Calculations on Nb2Mo (P-3m1) with DFT-PBEsol yield an elastic stiffness coefficient c13 of 191.1 GPa, an elastic stiffness coefficient c33 of 232.7 GPa, an elastic stiffness coefficient c44 of 78.69 GPa, an unscreened plasma energy averaged over polarisation directions of 8.185 eV, a Drude plasma frequency for light polarized in the basal plane of 8.217 eV and a Drude plasma energy ħω_p along the c axis of 8.120 eV. Calculations on Zn2SSe (P3m1) (+1.6% biaxial strain in the (0001) plane) with DFT-PBEsol yield an atomic volume of 21.2 Å^3/atom. With DFT-PBEsol, we obtain for SrAs2O6 (P-31m) (remark: without LO-TO splitting) a highest Γ-point phonon frequency of 727 cm⁻¹. Calculations on TiSi2C3 (I-4m2) (+2% biaxial strain in the (001) plane) with GLLB-SC (remark: doubtful) yield an average electron effective mass of 0.34 m0. With PET-OMAD-S (machine-learned potential), we obtain for MgZn3O4 (magnesium zinc oxide) (Pm-3m) a bulk modulus B0 of 173 GPa. Calculations on δ-HAlO2 (Pmn21) (+3% biaxial strain in the (001) plane, other dimensions held) with PBE+D3(BJ) yield a strain energy of 16.24 meV/atom and a direction-averaged in-plane stress σip (positive for tension) of 11.18 GPa. With PET-OMAD-S (machine-learned potential), we obtain for powellite (calcium molybdate) an atomic volume of 12.8 Å^3/atom. In the lab, it shows a volume of 12.98 Å³/atom (diffraction). With DFT-PBEsol, we obtain for CaNiCl3 (calcium nickel chloride) (Pm-3m) a bulk modulus B0 of 61 GPa. With DFT-PBEsol, we obtain for β-lithium aluminide (+2% uniaxial strain along [110], other dimensions held) a density of states N(E) averaged over approximately EF ± 0.2 eV of 0.180 states/eV per atom, a ⟨vF⟩ of 5.634 10⁵ m/s, an unscreened plasma energy averaged over polarisation directions of 3.150 eV, a direction-averaged ρλ of 30.84 10⁻¹⁶ Ω m², a strain energy of 1.912 meV/atom and a uniaxial normal stress (compression negative) of 1.955 GPa. With MEAM (force field), we obtain for CsCl-type YMg (+2.4% uniaxial strain along [110]) a lowest zone-center optical phonon frequency (negative if imaginary) of 146.7 cm⁻¹. Calculations on RbLaSe2 (rubidium lanthanum selenide) (R-3m) with LAK yield an atomic volume of 35.1 Å^3/atom. When it is measured, the volume is 33.60 Å³/atom (153 K, diffraction). Calculations on GaAlN2 (gallium aluminum nitride) (P3m1) with r²SCAN+D3(BJ) yield a hole eff. mass (directional harmonic avg.) of 0.712 m0. With DFT-PBEsol, we obtain for tetragonal zirconia (remark: without LO-TO splitting) a highest Γ-point phonon frequency of 641 cm⁻¹. In experiments on it, the highest zone-centre phonon is 648 cm⁻¹ (tetragonal, powder, Raman spectroscopy). With PBE+D3(BJ), we obtain for cubic strontium chloride (+1% biaxial strain in the (110) plane, other dimensions held) a strain energy of 1.453 meV/atom and a direction-averaged in-plane stress σip (positive for tension) of 0.786 GPa. With vdW-DF, we obtain for zinc silicon nitride (ZnSiN2) (R3m) (+0.75% biaxial strain in the (0001) plane) an atomic volume of 11.3 Å^3/atom. With DFT-PBEsol, we obtain for TaPd2 (Immm) a transverse sound velocity vt of the polycrystalline aggregate of 2.468 km/s and a Debye temperature ΘD from the average sound velocity of 332.3 K. Calculations on rhodium aluminide (RhAl) (R-3m) with DFT-PBEsol yield a unit cell dimension a of 4.202 Å, a c lattice constant of 5.152 Å, a mass per unit volume of 8.214 g/cc, a mean nearest-neighbor separation of 2.573 Å and an avg. distance from Rh to its 8 NNs of 2.574 Å. When RhAl (Pm-3m) is measured, the density is 8.1 g/cm³ (X-ray). With DFT-PBEsol, we obtain for cubic antiperovskite Sr3NSb a unit cell dimension a of 5.131 Å, a mass per unit volume of 4.900 g/cc, a mean nearest-neighbor separation of 2.778 Å, a distance from strontium to the closest atom in its first coordination shell of 2.566 Å and a longest Sr–X distance (X = first-shell neighbor) of 2.566 Å. Measurements on it find a = 5.173 Å (cubic antiperovskite). Calculations on TaVC2 (P-6m2) with DFT-PBEsol yield an atomic volume of 11.7 Å^3/atom. With DFT-r2SCAN, we obtain for C15 Ni2La (Fd-3m) a density of states N(E) averaged over approximately EF ± 0.2 eV of 0.552 states/eV per atom. With PBE+D3(BJ), we obtain for antifluorite rubidium sulfide (Fm-3m) (-0.8% biaxial strain in the (001) plane) a calculated VBM–CBM gap of 2.08 eV. Calculations on InAlN2 (indium aluminum nitride) (R3m) with PET-OMAD-S+D3(BJ) (machine-learned potential) yield an atomic volume of 12.7 Å^3/atom. With PBE+D3(BJ), we obtain for AlBAs2 (P-4m2) (+1% biaxial strain in the (001) plane) a calculated VBM–CBM gap of 0.71 eV. Calculations on alpha-quartz silica (P3121) (+1.5% biaxial strain in the (0001) plane) with GW (G₀W₀@PBE) yield a calculated minimum direct band gap of 9.135 eV. In the lab, unstrained SiO2 (P42/mnm) shows an optical gap of 8.75 eV (single crystal, 290 K, optical absorption threshold).